With MACE-MPA-0 (machine-learned potential), we obtain for ZnWO₄ [I4₁/a, no. 88] a cell volume per atom of 11.8 Å³/atom. In experiments on ZnWO4 (P2/c), the volume is 11.03 Å³/atom (diffraction).
Calculations on NbNiAs [P-62m] with r2SCAN yield a lowest optical-branch frequency at the BZ center (negative for an imaginary mode) of 103.9 cm-1.
With PBEsol+U, we obtain for NiB₂O₄ [C2/c, no. 15] (↑↑↓↓ spin order) a maximum local spin moment of 1.759 μB and a magnetic energy difference E − E(FM start) of -0.273 meV per Ni atom.
With HSE06+BSE, we obtain for CaO2 [I4/mmm] (at 4 GPa) a lowest direct exciton binding energy of 1.694 eV and a 589 nm refractive index with excitonic contributions included of 1.899. When CaO2 (tetragonal, I4/mmm) at ambient pressure is measured, the refractive index is 1.895 (at 589 nm).
Calculations on Pb₄CdTe₅ [I4/mmm, no. 139] with revTPSS yield a calculated minimum direct band gap of 0.945 eV.
With PET-OMat-S (machine-learned potential), we obtain for Ag₂HgSnSTe₃ [Cm, no. 8] (+1.6% (010) biaxial strain) a strain energy per atom of 3.088 meV per atom and a half-trace of the in-plane stress tensor (compression negative) of 0.943 GPa.
With SevenNet-l3i5 (machine-learned potential), we obtain for MnPt₁₅ [Pm-3m, no. 221] a cell volume per atom of 15.7 Å³/atom.
With LDA, we obtain for PbZn₅S₆ [P3m1, no. 156] (remark: doubtful: it includes the strain energy of another functional's geometry) a heat of formation of -0.80 eV atom⁻¹.
Calculations on Cu₂SiS₂Te [Imm2, no. 44] with r2SCAN yield a heat of formation of -0.40 eV atom⁻¹.
Calculations on Sn4GeSi3 [P3m1] with GFN1-xTB (tight binding) yield a cell volume per atom of 27.0 Å³/atom.
Calculations on PtCu₃Al₆ [P3m1, no. 156] (+1.2% (0001) biaxial strain) with PET-OMat-S (machine-learned potential) yield a strain energy per atom of 3.100 meV per atom and a half-trace of the in-plane stress tensor (compression negative) of 2.661 GPa.
With vdW-DF-cx, we obtain for VTiNbS₆ [Cm, no. 8] (-2.25% uniaxial deformation along [010]) a calculated band gap of 0.00 eV.